Simulation summary

When KLaSn2O6 in P4/mmm is calculated with PBEsol+U, the calculated Eg is 1.50 eV. We ran PBE on beta-Zn2V2O7 and found that its calculated Eg is 2.23 eV. When Sn2BiTaO6 in Pmm2 is calculated with TPSS, the calculated Eg is 1.60 eV. We ran r²SCANh on Pd3Nb2S8 in Pbam and found that its calculated Eg is 1.40 eV. We ran WC on TaNbV4 in F-43m (on the lattice of TaNbCr4) and found that its calculated Eg is 0.00 eV. We ran WC on a 2D sheet of ordered Hf0.5Ti0.5SeTe and found that its calculated Eg is 0.00 eV. We ran PBE on CdHgZn2S4 in P3m1 (P3m1 order with 30% unlike pairs) and found that its calculated Eg is 0.69 eV. When Li4NbCo3O8 in R-3m is calculated with PBE (remark: doubtful: so small a gap may close between the k-points), the calculated Eg is 0.08 eV. We ran PBE on GeSc2Se2Te2 in Imm2 and found that its calculated Eg is 0.18 eV. We ran PBE on WO3 in Pm-3m and found that its calculated Eg is 0.55 eV. Measurements on WO3 (P21/c) find a band gap of 2.7 eV (n-type). When PdAu3 in P-6m2 is calculated with PBEsol, the calculated Eg is 0.00 eV. When Th2Co17 in R-3m (+3% uniaxial strain along [11-20]) is calculated with PBEsol, the calculated Eg is 0.00 eV. When ordered Sn0.5Ge0.5S in Cmc21 is calculated with LDA, the calculated Eg is 0.70 eV. When SnS2 in I-42d is calculated with r²SCAN+D3(BJ), the calculated Eg is 2.23 eV. Measurements on SnS2 (P-3m1) find a band gap of 2.31 eV. We ran GW (G₀W₀@PBE) on SeS2 in C2 (ordered, space group C2, 33% unlike pairs) and found that its calculated Eg is 2.17 eV. We ran HSE06 on Nb3Mo2N5 in C2/m (in the unit cell of Nb3Cr2N5) and found that its calculated Eg is 0.00 eV. When β-Si3N4 (uniaxially strained by +1% along [0001], zero transverse strain) is calculated with PBE0@PBE, the calculated Eg is 6.21 eV. As measured, unstrained Si3N4 (amorphous) has a band gap of 5.0 eV (approximate value). We ran PBEsol on ScTaO4 in I-4m2 (uniaxially strained by +3% along [100], zero transverse strain) and found that its calculated Eg is 2.59 eV. We ran PBE on Sc5InN6 in C2/m (+1% (001) biaxial strain, out-of-plane dimension fixed) and found that its calculated Eg is 0.65 eV. When monoclinic HfO2 in P21/c is calculated with GW (G₀W₀@PBE), the calculated Eg is 5.62 eV. In the lab, it shows a band gap of 5.7 eV (monoclinic). When Sc2OSeTe in R3m is calculated with PBE+D3(BJ), the calculated Eg is 0.00 eV. We ran r2SCAN on PtPdNi2Si4 in Pm (+2.4% (001) biaxial strain, out-of-plane dimension fixed) and found that its calculated Eg is 0.00 eV. When Pb2SnSe3 in Pmmm (at 3 GPa) is calculated with PBE, the calculated Eg is 0.00 eV. As measured, Pb2SnSe3 (alloy, Fm-3m) has a band gap of 0.1 eV (film, doped, 2 K, infrared Landau-level magneto-spectroscopy). We ran r2SCAN on YMn2GeC in Cmcm (FM) and found that its calculated Eg is 0.00 eV.